When trigonal NbTi₂CN₂ in #164 is calculated with DFT-r2SCAN, the bulk modulus is 298 GPa.
When Cs2ZnTe2 in Ibam is calculated with DFT-HSE06, the volume is 43.7 Å³ per atom.
When FeSn2SbO8 in Cmmm is calculated with r2SCAN+U, the largest atomic moment is 4.03 μB, the magnetisation is 0.00 T and the lead of parallel spins over the best other order is -15 meV per magnetic atom.
We ran DFT-HSE06 on NaSbSe2 in P3112 (carriers: both) and found that its least vertical distance from the holes' band to the next, near its edge, in HSE06 is 0.01 eV and its greatest mass of either carrier in any direction in HSE06 is 2.21 mₑ.
We ran DFT-r2SCAN on Sc5O4N in I4/m and found that its volume is 11.1 Å³ per atom.
When orthorhombic CaRbI₃ in #62 is calculated with r2SCAN+rVV10, the bulk modulus is 16 GPa.
When Pb2ZrTiO6 in P4mm is calculated with DFT-HSE06, the volume is 13.8 Å³ per atom.
When monoclinic BiGeC₂NH₈S₄ in #4 is calculated with DFT-HSE06 (remark: or more), the hole mass in HSE06, in the heaviest direction is 50 mₑ.
We ran DFT-r2SCAN on rhombohedral Al₁₄NiMgTl₂F₄₈ in #160 (remark: the magnetic order is undecided) and found that its magnetic moment is 0.03 μB per atom.
When tetragonal TeI₂ in #136 is calculated with DFT-r2SCAN, the formation energy is -0.02 eV per atom.
When the (011) facet of triclinic Al₂Ni₂CuCs₅O₁₀ in #1 is calculated with DFT-r2SCAN, the surface energy is 0.26 J/m².
When the (001) facet of tetragonal In₅Ag in #123 is calculated with DFT-r2SCAN, the surface energy is 0.35 J/m².
When orthorhombic Be₂PN₃ in #44 (temperature: 300) is calculated with DFT-HSE06, the lattice thermal conductivity along c at 300 K by the Boltzmann equation in HSE06 is 148.68 W/(m K).
We ran r2SCAN+rVV10 on hexagonal GeO₂ and found that its formation energy is -1.80 eV per atom. Measurements on it find a formation enthalpy of -551 kJ/mol, or -1.904 eV/atom (hexagonal, 298 K).
When wurtzite GaSb in #186 is calculated with DFT-HSE06, the volume is 28.9 Å³ per atom.
When the (107) surface of K2Zn2As2Br in I4/mmm is calculated with DFT-r2SCAN, the surface energy is 0.35 J/m².
When Ruddlesden–Popper Sr3Ti2O7 in I4/mmm is calculated with DFT-HSE06, the calculated least direct gap is 3.73 eV and the calculated band gap with spin-orbit coupling is 3.44 eV. Experiment gives it a band gap of 3.44 eV (powder, 295 K, diffuse reflectance).
When rhombohedral VCrO₃ in #161 (double counting: following, bands: r2scan, kelvin: 600, wavelength: 633) is calculated with r2SCAN+DMFT at 600 K with no U on the anions, the reflectance at 633 nm by DMFT is 22 %, the absorption coefficient at 633 nm by DMFT is 12.9 per μm, the photon energy at which an insulator's absorption reaches 5 per μm by DMFT is 0.7 eV and the solar absorptance of an insulator's 200 nm film by DMFT is 87 %.
When rhombohedral Mn₂Pb₇Si₆O₂₁ in #155 is calculated with DFT-r2SCAN, the free path beyond which half of the heat is carried at 300 K by the Boltzmann equation in r2SCAN is 5.9 nm and the share of the heat-carrying phonons' scattering that is by four-phonon collisions at 300 K by the Boltzmann equation in r2SCAN is 20.0 %.
We ran DFT-r2SCAN on tetragonal RuO₂ in #136 and found that its magnetic moment is 0.00 μB per atom.
When orthorhombic ZnBa₂Se₃ in #62 (temperature: 300, bands: hse06, carriers: holes, doping: 19) is calculated with strained cells' stresses (r2SCAN+rVV10), the longitudinal modulus, as AMSET was given it is 75 GPa.
We ran r2SCAN, harmonic on apatite-type Y₂Pb₃Si₃O₁₂ (element: Pb) and found that its lowest optical phonon at Γ (negative if imaginary) by r2SCAN is 50 cm⁻¹, its highest phonon at Γ without the LO shift by r2SCAN is 1046 cm⁻¹, its lowest phonon among the waves that double the cell (negative if imaginary) by r2SCAN is 34 cm⁻¹, its most imaginary phonon (negative, or 0 if there is none) by r2SCAN is 0 cm⁻¹, its top of the phonon spectrum by r2SCAN is 1046 cm⁻¹ and its mean phonon frequency by r2SCAN is 392 cm⁻¹.
When monazite-type NdAsO₄ is calculated with DFT-HSE06 (remark: 4f levels left out), the calculated band gap is 6.27 eV.
When the (011̄8) facet of rhombohedral Y₄SiSe₃ in #166 is calculated with DFT-PBEsol, the surface energy is 0.67 J/m².